## Zr3W3N4 in C2
DFT (PBEsol) results
frequency of the lowest Γ-point optical mode (negative values denote imaginary frequencies): 111.3 1/cm

## InPt4 in Imma
HISS results
density of electronic states g(E) within roughly 0.2 eV on either side of the Fermi level: 0.461 states/eV per atom

## Al4PAsSb2 in I-4
r2SCAN meta-GGA results
computed maximum gap around the Fermi energy: 1.483 eV
computed HOMO-LUMO gap: 1.483 eV

## Ta3CN2 in P-6m2, O_C defect, 1 out of 8
DFT (PBEsol) results
density of electronic states g(E) within roughly 0.4 eV on either side of the Fermi level: 0.334 states/eV per atom

## LiRb2As in Cmcm, (010)-oriented surface, film thickness 16.4 Å
DFT (PBEsol) results
IP: 2.53 eV

## AlInAg6 in R-3, Pb_In defect, 1 out of 4
HISS results
density of electronic states g(E) within roughly 0.4 eV on either side of the Fermi level: 0.234 states/eV per atom

## AlGa3BAs5 in Imm2, Sn_Al defect, 1 out of 5
r2SCAN meta-GGA results
a-axis length: 3.888 Å
cell parameter along the b axis: 3.900 Å
unit-cell parameter c: 27.84 Å
average bond length at the dopant site (4 nearest neighbors): 2.581 Å
atomic volume change ΔΩ/Ω_0: 1.177 %

## TiZnN2 in I-42d
N12 results
computed maximum gap around the Fermi energy: 1.723 eV
computed HOMO-LUMO gap: 1.723 eV

## Co5Zr in F-43m
r2SCAN meta-GGA results
a-axis length: 6.715 Å

## Mo4Nb3 in R3m
r2SCAN meta-GGA results
a-axis length: 4.530 Å
unit-cell parameter c: 19.53 Å

## L12-ordered CuAu3
DFT (PBEsol) results
a-axis length: 3.975 Å
density: 17.30 g/cm^3
average nearest-neighbor distance: 2.811 Å
closest atom–atom distance: 2.811 Å
experiment: a = 3.965 Å (diffraction)

## CoY3Te in P2_1/m
PET-OMat-S (machine-learned potential) results
remark: without LO-TO splitting
highest-frequency Γ mode without LO–TO splitting: 177 1/cm

## YRhSb in F-43m, (110) surface, 11.4 Å film
DFT (PBEsol) results
density of electronic states g(E) within roughly 0.2 eV on either side of the Fermi level: 0.782 states/eV per atom

## Nb2BaLi2O7 in I4/mmm, Nb_i^0 defect, 24-atom simulation cell
DFT (PBEsol) results
remark: doubtful
net μ_spin per cell: 0.123 μB
largest on-site spin moment: 0.041 μB

## Ga2V2Nb in C2/m, (001)-oriented surface, film thickness 14.5 Å
PET-OMat-S (machine-learned potential) results
surface energy σ: 2.24 J/m2

## Al2CuTi in R-3m
r2SCAN meta-GGA results
cell volume per atom: 15.1 Å³/atom

## 2H-SiC in P63mc, Pd substituting for Si, 1 in 24
evGW0@r2SCAN results
computed HOMO-LUMO gap: 1.263 eV

## YTe2 in P4/nmm, (100)-oriented surface, film thickness 15.3 Å
r2SCAN+SOC results
remark: doubtful: it includes the strain energy of another functional's geometry
surface energy σ: 0.36 J/m2

## SnGePb6 in P-42m
r2SCAN meta-GGA results
density: 7.724 g/cm^3
average nearest-neighbor distance: 2.863 Å
a-axis length: 6.723 Å
unit-cell parameter c: 6.825 Å
average distance from Pb to its 4 nearest neighbors: 2.948 Å

## MgLaPt4Al2 in R-3m, Ga substituting for Al, 1 in 8
MACE-MPA-0 (machine-learned potential) results
substitution energy E_sub: 0.59 eV

## TaTiSi in P31m, Ge_Si defect (6-fold site), 1 out of 9
r2SCAN meta-GGA results
substitution energy E_sub: 0.41 eV

## CoIr in P-6m2
HSE06 hybrid DFT results
density of electronic states g(E) within roughly 0.2 eV on either side of the Fermi level: 0.491 states/eV per atom
spin polarization near the Fermi level: -44.65 %
largest on-site spin moment: 2.282 μB

## Cd6HgSe3Te4 in Imm2, Sb substituting for Te (site 1 of 4), 1 in 8
MACE-MPA-0 (machine-learned potential) results
substitution energy E_sub: 1.18 eV

## ZrIrP in Pnma, (100) surface, 13.0 Å film
DFT (PBEsol) results
density of electronic states g(E) within roughly 0.2 eV on either side of the Fermi level: 0.388 states/eV per atom